Computed values

* B20 osmium monosilicide: r2SCAN volume 13.5 Å³/atom; vs experiment: volume = 13.22 Å³/atom (diffraction)
* ordered W0.5Mo0.5Se2 [C2/m, no. 12]: r2SCAN+D3(BJ) (remark: doubtful) mean electron mass 0.57 m_e
* Mg3Ru2 [P4_132, no. 213], (001) facet, 5.2 Å thick layer: PBE work function 3.39 eV
* MgS8Y4Zn [F-43m, no. 216]: PET-OMat-S+D3(BJ) (machine-learned potential) transverse speed of sound in a polycrystal 2.663 km/s, elastic Debye temperature 310.3 K
* Mo2Ti [P2_1/m, no. 11]: PET-OMat-S (machine-learned potential) bulk modulus 189 GPa
* NbO8Ru2Ti [Cmmm, no. 65], V_O⁰ (next to 1 Nb, 1 Ru and 1 Ti), calculated in a cell of 24 atoms: PBEsol density of states within about 0.4 eV of the Fermi level 0.524 states/eV per atom, spin polarisation near the Fermi level -9.18 %, net spin moment of the cell 4.028 μB, largest spin moment on one atom 1.019 μB
* diiron boride (Fe2B) [I4/mcm, no. 140], (101) facet, 4.8 Å thick layer: PBE work function 3.97 eV; vs experiment: Fe2B (I4/mcm): work function = 3.3 eV
* beta-InSe [P63/mmc], sheet, 2 layers: PBE+D3(BJ) cleavage energy 0.30 J/m2
* AgPS3 [C2/m, no. 12], (110) facet, 11.3 Å thick layer: PBE mean distance to the nearest neighbour 2.142 Å, distance between the film's outermost nuclei 9.390 Å, shortest distance between two atoms 1.994 Å
* vanadium disilicide (VSi2), (0001) thin film, thickness ≈ 10 Å, Mo substituted for the outermost V: PBEsol (remark: doubtful) mean distance to the nearest neighbour 2.473 Å, height between the outermost atoms 8.597 Å, distance from a replaced site to the nearest atom of the rest of the film 2.432 Å
* cubic tin(II) telluride, (001) facet, 9.4 Å thick layer: revPBE (remark: doubtful: it includes the strain energy of another functional's geometry) surface energy 0.13 J/m2
* calcite-type cobalt(II) carbonate, Fe_Co, 1 out of 8: PBEsol (remark: doubtful: the moment doesn't fit the electron count, so bands are partly filled on this k-mesh) net spin moment of the cell 1.403 μB, largest spin moment on one atom 3.638 μB
* zirconium nitride bromide (ZrNBr) [Pmmn, no. 59]: PBE+D3(BJ) lattice constant a 3.603 Å, lattice constant b 4.108 Å, lattice constant c 8.667 Å, density 4.793 g/cm³, mean distance to the nearest neighbour 2.345 Å, mean spacing of the layers 8.667 Å; vs experiment: a = 3.581, b = 4.116, c = 8.701 Å (diffraction, on the paper's own axes)
* Cu3Al [Pmmn], (001) surface, 13.7 Å film: PET-MAD-S 1.6 (machine-learned potential) surface energy 1.67 J/m2
* AlGaIn4N6 [P3m1, no. 156], O_N (site 4 of 6), 1 out of 18: r2SCAN (remark: doubtful: it includes the strain energy of another functional's geometry) substitution energy -2.22 eV
* Sr2TiTaO6 [P4/mmm], Bi substituting for Sr, 25% Bi: r2SCAN density of states within about 0.4 eV of the Fermi level 0.351 states/eV per atom
* LaRbS2 [R-3m, no. 166], (11-20) facet, 8.5 Å thick layer: PET-MAD-S 1.6 (machine-learned potential) surface energy 0.67 J/m2
* ordered HgS0.8Te0.2 [I-4m2, no. 119], Bi_Te, 1 out of 5: PBEsol substitution energy 1.11 eV
* GaSbSe2Te [R3m, no. 160], 2D form, 1L: r2SCAN+D3(BJ) (remark: doubtful: it includes the strain energy of another functional's geometry) cleavage energy 0.35 J/m2
* Ba2O6PbZr [Fm-3m, no. 225]: PBE (remark: doubtful) hole mass (harmonic mean over directions) 1.297 m_e
* As4BaPd4Sr [C2/m, no. 12], Sb_As (site 1 of 2), 1 out of 12: PBE density of states within about 0.4 eV of the Fermi level 0.455 states/eV per atom
* ordered Sn0.5Ge0.5 [P3m1, no. 156], P_Ge (site 1 of 3), 1 out of 12: PBEsol density of states within about 0.4 eV of the Fermi level 0.206 states/eV per atom
* Ga3Al3NAs5 [Pmm2], neutral Ga vacancy (site 1 of 3), 24-atom cell: PBE mean outward shift of the defect site's first shell of neighbours 0.052 Å, largest shift of a host atom 0.346 Å
* ordered In0.25Ga0.75P [Cm, no. 8]: MS2 calculated band gap 1.73 eV